| Crystal | Symmetry | Functional | Bulk modulus [GPa] | experiment |
|---|---|---|---|---|
| spessartine garnet Mn<sub>3</sub>Al<sub>2</sub>Si<sub>3</sub>O<sub>12</sub> | - | GGA-PBEsol | 169 | bulk modulus 174 GPa (spessartine, 298 K) |
| B1 PbS | - | PET-OMAD, Reuss's bound at 300 K, on a structure that the potential relaxed and DFT didn't | 50 | bulk modulus 52.9 GPa |
| antifluorite Mg<sub>2</sub>Si | - | BEEF-vdW | 51 | bulk modulus 57 GPa |
| B1 HfN | - | PBE0 | 290 | bulk modulus 306 GPa (rock salt, from single-crystal elastic constants) |
| α-Fe2O3 | R-3c | vdW-DF2 | 153 | bulk modulus 202.7 GPa (corundum type (alpha), ceramic, ultrasonic) |
| cubic spinel Ge<sub>3</sub>N<sub>4</sub> | - | HSE | 259 | bulk modulus 295 GPa (powder, high-pressure equation of state) |
| cubic Hf<sub>3</sub>N<sub>4</sub> | - | vdW-DF3-opt2 | 251 | bulk modulus 227 GPa (cubic (c-Hf3N4)) |
| hcp Zn | - | GGA-PBE | 66 | bulk modulus 72 GPa (hcp) |
| perovskite EuMnO<sub>3</sub> | - | r²SCAN0 | 172 | bulk modulus 185 GPa (orthorhombic, 298 K, Birch-Murnaghan fit, K0' free, high-pressure synchrotron XRD) |
| Cr<sub>3</sub>C<sub>2</sub> | No. 62 | rev-vdW-DF2 | 331 | bulk modulus 319 GPa (polycrystal, ultrasonic interferometry) |
| BIBO (BiB<sub>3</sub>O<sub>6</sub>) | - | r²SCAN+D4, Reuss's bound, as under hydrostatic pressure | 29 | bulk modulus 38 GPa (high-pressure powder XRD) |
| half-Heusler TiCoSb | No. 216 | HSE | 164 | - |
| B1 CsF | - | optB88-vdW | 27 | bulk modulus 25 GPa (295 K, average of room-temperature measurements in Landolt-Börnstein) |
| Fe<sub>4</sub>O<sub>5</sub> | No. 63 | GGA-PBE | 174 | bulk modulus 190 GPa (single-crystal and powder X-ray diffraction in neon) |
| rock salt PbSe | No. 225 | r²SCAN0 | 54 | bulk modulus 54 GPa (clausthalite) |
| tetragonal zircon BiVO4 | I41/amd | revPBE | 98 | BiVO4 (C2/c): bulk modulus 150 GPa |